First-principles data

Cu₂HgIn₂S₅ (Cm, No. 8), In vacancy (V(In)), 2a position (0.79, 0, 0.81), optimal growth conditions for forming this defect by r2SCAN with HSE06 band edges (remark: further charges may be stable) → E_form (EF at midgap) 1.83 eV
delafossite CuGaO2 (R-3m) by DFT (r2SCAN) → formation energy per atom -1.5 eV per atom
β-tungsten oxide (W₁₀O₂₉) by DFT (r2SCAN) → mean atomic volume 14 Å^3/atom [experiment: volume = 13.67 Å³/atom (diffraction)]
Cu₃VO₄ (copper(I) vanadate) (I-42m, No. 121), (0 0 1)-oriented surface, terminated by half a plane of Cu over 2 O, from the bulk band edges by DFT (r2SCAN) → electron affinity (EA) 3.9 eV
Ba2PdH4 (Pnma), neutral H vacancy, site 8d at 0.18 0.5 0.66, H-rich by DFT (r2SCAN) → formation energy of the unrelaxed defect 1.14 eV, change in net magnetic moment 1 μB
B3 beryllium sulfide, S self-interstitial (Sᵢ) by r2SCAN with HSE06 band edges → number of unpaired spins in charge state +2 0.00, number of unpaired spins in charge state +1 1, number of unpaired spins in charge state 0 0.00
A-lanthanum oxide, Si–Zr complex (Si(La)–Zr(La)) by PBE0 (remark: the host may rearrange around Si_La–Zr_La(-2)) → pairing energy (positive if bound) for Si(La)⁻ + Zr(La)⁻ ⇌ (Si(La)–Zr(La))²⁻ 0.76 eV
Zn4(P2S6)3 (C2/m), (111) surface, ending in half a plane of S over S (out of ZnS), Zn (out of ZnS), PS, half a plane of S and S by r2SCAN+rVV10 → surface energy γ 0.3 J/m^2